First-principles data

compound; symmetry; theory; volume [Å³ per atom]; experimental value
Ti5ON4; Immm; r²SCAN; 9.5; -
GaIrSc₂; No. 123; r²SCAN; 17.6; -
BaTe3; P-421m; PBE0; 35.8; -
cubic perovskite MgKH₃; -; r²SCAN; 12.7; volume 13.04 Å³/atom (diffraction)
Ni₃CuO₄; No. 65; r2SCAN+U; 9.3; -
SrNi2As2; I4/mmm; r²SCAN; 18.3; -
Nb₂MgO₆; No. 136; r²SCAN; 11.4; Nb2MgO6 (Pbcn): volume 11.31 Å³/atom (diffraction)
Ca₂MnO₆H₆; No. 14; r2SCAN+U; 9.1; -
H₆O₂TiF₆; No. 92; r2SCAN+rVV10; 9.4; -
CrB-type GaPr; -; r²SCAN; 27.0; volume 26.45 Å³/atom (diffraction)
W₂ScKO₈; No. 164; r2SCAN+rVV10; 17.0; -
GaAgTeSe; No. 9; HSE06; 27.9; -